## RhPt2Ge2 (space group P-3m1)
SevenNet-l3i5 (machine-learned potential) results
remark: without LO-TO splitting
highest zone-center phonon: 197 cm⁻¹

## CuPt (space group P4/mmm)
hybrid DFT (HSE06) results
remark: without LO-TO splitting
highest zone-center phonon: 226 cm⁻¹

## TeOF2 (space group Pca21)
SevenNet-0+D3(BJ) (machine-learned potential) results
remark: without LO-TO splitting
highest zone-center phonon: 688 cm⁻¹

## HfMo2Si2C5 (space group P3m1), on the lattice of TiMo2Si2C5
DFT (r2SCAN) results
remark: without LO-TO splitting
highest zone-center phonon: 840 cm⁻¹

## ScTiW4 (space group F-43m)
DFT (r2SCAN) results
remark: without LO-TO splitting
highest zone-center phonon: 267 cm⁻¹

## SrAgO2 (space group P4/mmm)
SevenNet-l3i5 (machine-learned potential) results
remark: without LO-TO splitting
highest zone-center phonon: 529 cm⁻¹

## Ni4NbWAl6 (space group C2/m)
hybrid DFT (HSE06) results
remark: without LO-TO splitting
highest zone-center phonon: 445 cm⁻¹

## LiPd2In (space group Fm-3m)
optB88-vdW results
remark: without LO-TO splitting
highest zone-center phonon: 336 cm⁻¹

## Y2NiZn (space group P4/mmm)
DFT (LDA) results
remark: without LO-TO splitting
highest zone-center phonon: 183 cm⁻¹

## LiLu2O3H (space group Immm), on the lattice of LiLa2O3H
MACE-MPA-0 (machine-learned potential) results
remark: without LO-TO splitting
highest zone-center phonon: 1351 cm⁻¹

## HgTe (space group F-43m)
rev-vdW-DF2 results
remark: without LO-TO splitting
highest zone-center phonon: 104 cm⁻¹
experimental value: HgTe (zinc blende, F-43m): highest zone-centre phonon = 116 cm⁻¹ (film, 1.5 K, resonant Raman scattering)

## Hg2GeSnBi4 (space group I-4)
DFT-PBEsol results
remark: without LO-TO splitting
highest zone-center phonon: 175 cm⁻¹

## Mg2YAs2 (space group P-3m1)
DFT-PBEsol results
remark: without LO-TO splitting
highest zone-center phonon: 286 cm⁻¹

## TiNiCuIn (space group F-43m)
PET-OMat-S (machine-learned potential) results
remark: without LO-TO splitting
highest zone-center phonon: 218 cm⁻¹

## CdHg2Zn2Te5 (space group R3m)
DFT (r2SCAN) results
remark: without LO-TO splitting
highest zone-center phonon: 186 cm⁻¹

## PtNi3O6 (space group R3)
hybrid DFT (HSE06) results
remark: without LO-TO splitting
highest zone-center phonon: 688 cm⁻¹

## MgCdHg2Se4 (space group Pm)
DFT (r2SCAN) results
remark: without LO-TO splitting
highest zone-center phonon: 274 cm⁻¹

## bixbyite indium(III) oxide, (111)-plane biaxial strain: -1.5%
DFT (r2SCAN) results
remark: without LO-TO splitting
highest zone-center phonon: 640 cm⁻¹
experimental value: unstrained In2O3 (cubic bixbyite, Ia-3): highest zone-centre phonon = 636.2 cm⁻¹ (single crystal, 10 K, Raman spectroscopy)

## InGaPAs (space group Pm)
DFT-PBEsol results
remark: without LO-TO splitting
highest zone-center phonon: 324 cm⁻¹

## cubic Laves phase LaIr2
hybrid DFT (HSE06) results
remark: without LO-TO splitting
highest zone-center phonon: 191 cm⁻¹

## kusachiite (copper bismuthate)
DFT-PBEsol results
remark: not the ground state; without LO-TO splitting
highest zone-center phonon: 548 cm⁻¹
experimental value: Bi2CuO4 (P4/ncc): highest zone-centre phonon = 589 cm⁻¹ (film, 700 nm, 295 K, Raman)

## Nb2Ru (space group I4/mcm)
DFT (r2SCAN) results
remark: without LO-TO splitting
highest zone-center phonon: 266 cm⁻¹

## Hf2InN (space group P63/mmc), +3% biaxial strain in the (11-20) plane, other dimensions held
DFT-PBEsol results
remark: without LO-TO splitting
highest zone-center phonon: 520 cm⁻¹

## Pb5C4Ge (space group I-4m2), (001)-plane biaxial strain: +1%
DFT-PBEsol results
remark: without LO-TO splitting
highest zone-center phonon: 499 cm⁻¹

## Te2Se (space group P63mc), at 6 gigapascals
BEEF-vdW results
remark: without LO-TO splitting
highest zone-center phonon: 208 cm⁻¹

## Sr4NiPtCu2P4 (space group Imm2), (001)-plane biaxial strain: -1%
DFT (r2SCAN) results
remark: without LO-TO splitting
highest zone-center phonon: 328 cm⁻¹

## BaSrMgB2S6 (space group Cm), (100)-plane biaxial strain: -2%
DFT-PBEsol results
remark: without LO-TO splitting
highest zone-center phonon: 872 cm⁻¹

## KAg2PSe4 (space group I-42m)
DFT-PBEsol results
remark: without LO-TO splitting
highest zone-center phonon: 398 cm⁻¹

## IrRu (space group Pm-3m)
HSE12 results
remark: doubtful; without LO-TO splitting
highest zone-center phonon: 144 cm⁻¹

## Lu2Sc2InN5 (space group R3m)
PET-OMat-S (machine-learned potential) results
remark: without LO-TO splitting
highest zone-center phonon: 601 cm⁻¹

## Mg3MoP4 (space group Pmn21)
DFT-PBEsol results
remark: without LO-TO splitting
highest zone-center phonon: 423 cm⁻¹

## NiW3B4 (space group Cm), [100]–[010] shear strain: +3.6%
MACE-MPA-0 (machine-learned potential) results
remark: without LO-TO splitting
highest zone-center phonon: 576 cm⁻¹